Computed values

| Formula | Space group | System | Theory | Remark | Calculated electronic band gap [eV] | experiment |
|---|---|---|---|---|---|---|
| KBiSe2 | No. 160 | (11-20) surface, 8.4 Å film | DFT-HSE06 | - | 2.51 | bulk KBiSe2 (R-3m): band gap 1.09 eV (powder, diffuse reflectance) |
| strontium zincate | No. 62 | (100) surface, 11.6 Å film | DFT (LDA) | doubtful: the cells may differ in a second way, such as a distortion that only some of them made, so their differences needn't come from the stated change | 1.12 | SrZnO2 (Pnma): band gap 3.95 eV (nanostructure, optical absorption edge) |